First-principles data

Q: What does r2SCAN give for Ta<sub>2</sub>S<sub>5</sub> (C2/c)?
A: The calculated minimum direct band gap is 0.770 eV.

Task: estimate the PBEsol result for TlLi<sub>2</sub>I<sub>3</sub> (P-4m2) (at 2 GPa).
Answer: lowest ω<sub>opt</sub>(Γ) (< 0 if imaginary) 19.90 1/cm, average electronic part of the relative permittivity 4.787, n<sub>avg</sub> (long-wavelength limit, mean over directions) 2.188 and birefringence (n<sub>e</sub> − n<sub>o</sub>) -0.102

Q: What does r2SCAN give for Lu<sub>3</sub>YC<sub>2</sub>F<sub>4</sub> (Cm) (remark: doubtful: two programs disagree under PBEsol)?
A: The volume per atom is 16 Å³ per atom.

Q: What does r2SCAN give for AgScSSe (Cm) (-2% equibiaxial strain in (010)) (remark: without LO-TO splitting)?
A: The highest Γ-point phonon frequency is 313 1/cm.

Task: estimate the HSE06 result for Cu<sub>2</sub>SiSe<sub>2</sub>Te (Imm2) (in the Cu<sub>2</sub>GeSe<sub>2</sub>Te lattice).
Answer: calculated minimum direct band gap 1.036 eV

Task: estimate the PET-OMat-S (machine-learned potential) result for In<sub>4</sub>GaAs<sub>3</sub>P<sub>2</sub> (R3m) (at 1 GPa).
Answer: volume per atom 27 Å³ per atom

Task: estimate the AK13 result for Cd<sub>2</sub>SeS (P-4m2) ((2+2) SL).
Answer: calculated band gap E<sub>g</sub> 2.3 eV

Q: What does HSE06 give for CdZn<sub>2</sub>CoMg<sub>2</sub> (C2/m)?
A: The net spin moment is 0.3 Bohr magnetons per atom.

Task: estimate the PBEsol result for Al<sub>4</sub>NP<sub>3</sub> (Amm2) (-0.75% equibiaxial strain in (001)).
Answer: E<sub>strain</sub> 0.814 meV/atom and mean biaxial stress (tension positive) -1.013 GPa

Task: estimate the DD-RSH-CAM result for YTeBr (Pmmn) ((001)-plane biaxial strain: +2%, cell clamped out of plane).
Answer: calculated band gap E<sub>g</sub> 2.7 eV

Task: estimate the r2SCAN+D3(BJ) result for NbMoS<sub>2</sub>Se<sub>2</sub> (P-6m2).
Answer: DOS within ~0.2 eV of E<sub>F</sub> 0.533 states/eV per atom, polycrystalline shear modulus in the Voigt-Reuss-Hill approximation 31.50 GPa, Young's modulus (Voigt–Reuss–Hill average) 79.03 GPa, stiffness matrix element C11 185.8 GPa, stiffness matrix element C12 55.37 GPa and stiffness matrix element C13 10.50 GPa

Experimentally, CdLa (Pm-3m) has a volume of 29.66 Å³/atom (diffraction).
Q: What does MACE-MPA-0 (machine-learned potential) give for CsCl-type CdLa?
A: The volume per atom is 31 Å³ per atom.

Q: What does vdW-DF3-opt1 give for Pt2CuSi (P4/mmm)?
A: The ΔH<sub>f</sub> is -0.3 eV atom⁻¹.

Task: estimate the PBEsol result for rock-salt BaTe.
Answer: lattice thermal conductivity (κ<sub>xx</sub> + κ<sub>yy</sub> + κ<sub>zz</sub>)/3 at 300 K 8.134 W/m·K and lattice thermal conductivity (κ<sub>xx</sub> + κ<sub>yy</sub> + κ<sub>zz</sub>)/3 at 300 K with one isotope per element 8.368 W/m·K

Task: estimate the PET-MAD-S 1.6 (machine-learned potential) result for CdPb<sub>5</sub>Se<sub>6</sub> (C2/m).
Answer: polycrystalline shear modulus in the Voigt-Reuss-Hill approximation 20.98 GPa, Young's modulus (Voigt–Reuss–Hill average) 54.88 GPa, Voigt-Reuss-Hill Poisson ratio ν<sub>VRH</sub> 0.308, isotropic aggregate V<sub>P</sub> 3.095 km/s, v<sub>t</sub> (polycrystal) 1.631 km/s and Debye temperature (elastic) 177.8 K

Q: What does PET-OMAD-S (machine-learned potential) give for ZnMg<sub>2</sub>O<sub>3</sub> (P-6m2) (+1% equibiaxial strain in (0001))?
A: The E<sub>strain</sub> is 1.617 meV/atom and the mean biaxial stress (tension positive) is 2.265 GPa.